Computed values

compound; space group; case; method; result; measured
Ba2AlTaO6; Fm-3m, #225; -; PBE; "density ρ 7.359 g/cm^3; nearest-neighbor distance averaged over all atoms 2.172 Å; unit-cell edge length a 8.053 Å; average nearest-neighbor distance at the 6-coordinate Al site 1.999 Å"; -
Fe3CoNi2; C2/m, #12; -1% strain applied along the [001] axis; EAM (force field); "E_strain 0.359 meV per atom; axial stress under uniaxial loading (tensile positive) -1.086 GPa"; -
Sn2CGe; R3m, #160; -; PBE; density of electronic states g(E) within roughly 0.2 eV on either side of the Fermi level 0.161 states/eV per atom; -
Rb2SeBr6; Fm-3m, #225; -; PBEsol; "density ρ 4.214 g/cm^3; nearest-neighbor distance averaged over all atoms 2.822 Å; unit-cell edge length a 10.48 Å; average nearest-neighbor distance at the 12-coordinate Rb site 3.704 Å"; -
NiAs-type PtSb; -; starting from the P63/mmc structure; LAK; formation energy from the elements -0.40 eV atom⁻¹; formation enthalpy -105 kJ/mol (298.15 K, direct synthesis calorimetry)
ScTiFeCo3; P6_3/mmc, #194; -; PBE; atomic volume 13.1 Å³ per atom; -
PtNi3GeSi3; Pm, #6; +1.5% (001) biaxial strain; r²SCAN; theoretical bandgap 0.00 eV; -
RbCu4Te3; P4/mmm; +3% biaxial strain in the (001) plane; r²SCAN; atomic volume 24.4 Å³ per atom; -
Ta5VC6; P-3m1; -; PET-MAD-S 1.6 (machine-learned potential); single-crystal elastic constant C44 208.5 GPa; -
Sr2TiRuO6; P4/mmm, #123; +3% [100] uniaxial strain, lateral dimensions fixed; PBE; "nearest-neighbor distance averaged over all atoms 2.136 Å; shortest O–neighbor distance in the first coordination shell 1.945 Å; d_max from O to its first coordination shell 2.034 Å"; -
orthorhombic SiS2; Ibam; -; PBE; theoretical smallest valence-to-conduction band gap at the same k-point 2.979 eV; -
chalcopyrite-type LiPN2; -; -0.5% (001) biaxial strain; r²SCAN; electron effective mass m* 0.44 m_e; -
ReMoO6; P4mm; +1% uniaxial strain along [100]; PBEsol; "cell parameter along the c axis 3.797 Å; density ρ 5.797 g/cm^3; nearest-neighbor distance averaged over all atoms 1.845 Å; shortest O–neighbor distance in the first coordination shell 1.799 Å; d_max from O to its first coordination shell 1.998 Å; average lateral strain -0.358 %"; -
MgGeN2; P3m1; -2.25% biaxial strain in the (0001) plane; PBEsol; atomic volume 11.6 Å³ per atom; -
TaMoS4; Cm; -0.75% biaxial strain in the (100) plane; LDA; "density of electronic states g(E) within roughly 0.2 eV on either side of the Fermi level 0.453 states/eV per atom; E_strain 1.768 meV per atom; mean in-plane stress σ_∥ (positive = tensile) -2.167 GPa"; -
anatase-type ZrO2; -; +0.5% strain applied along the [001] axis; PBEsol; average lateral strain -0.163 %; -
Ti2InN MAX phase; -; -; PW91; density of electronic states g(E) within roughly 0.2 eV on either side of the Fermi level 0.570 states/eV per atom; -
wurtzite InN; P63mc; -1.5% biaxial strain in the (10-10) plane; AM05; atomic volume 15.6 Å³ per atom; unstrained InN (P63mc): volume 15.39 Å³/atom (diffraction)
Hf4MoN5; R-3m, #166; -; WC; density of electronic states g(E) within roughly 0.2 eV on either side of the Fermi level 0.411 states/eV per atom; -
ST12 Ge; -; -; GFN1-xTB (tight binding); "longitudinal wave velocity of the polycrystalline aggregate 4.495 km s⁻¹; S-wave velocity of the polycrystalline material 2.647 km s⁻¹; θ_D^el 310.0 K"; "Ge (Fd-3m): longitudinal speed of sound 5.18 km/s (293 K), transverse speed of sound 3.18 km/s (298 K, quasi-isotropic); Ge (diamond, Fd-3m): Debye temperature 360 K (mean value)"
GaBN2; Pmm2, #25; P = 1.5 GPa; r²SCAN+rVV10; theoretical smallest valence-to-conduction band gap at the same k-point 2.707 eV; -
ScPb2PS6; Fm-3m, #225; P = 4 GPa; PBEsol; "unit-cell edge length a 9.207 Å; density ρ 5.809 g/cm^3; nearest-neighbor distance averaged over all atoms 2.423 Å; shortest Sc–neighbor distance in the first coordination shell 2.418 Å; d_max from Sc to its first coordination shell 2.418 Å; volume change -4.718 %"; -
Ge2Sn5C; Pm; -; PBE; density of electronic states g(E) within roughly 0.2 eV on either side of the Fermi level 0.244 states/eV per atom; -
YGaAl2O6; Pm, #6; -; PBEsol; Y-site bond distance averaged over the first neighbor shell 2.209 Å; -
Pd3P2S8; P-3m1; -; GLLB-SC; electron effective mass m* 1.15 m_e; -
orthorhombic ZnSiN2; Pna2_1, #33; -; r²SCAN+rVV10; electron effective mass m* 0.34 m_e; -
SnSi2O6; C2, #5; -; rigid-ion Morse (force field); atomic volume 14.8 Å³ per atom; -
LuGa2AlS6; R3, #146; -; PET-MAD-S 1.6 (machine-learned potential); formation energy from the elements -1.17 eV atom⁻¹; -
Sc2TaNbO8; I-4; -2% biaxial strain in the (001) plane; r²SCAN; electron effective mass m* 2.72 m_e; -
AuInSbCl; R3m, #160; P = 1.5 GPa; AM05; atomic volume 25.5 Å³ per atom; -
antifluorite Na2O; -; -; MACE-MPA-0 (machine-learned potential); energy relative to the P63/mmc phase -162.6 meV per atom; -
MnFeCo; P3m1; -; vdW-DF-cx; net magnetic moment μ 0.06 μB/atom; -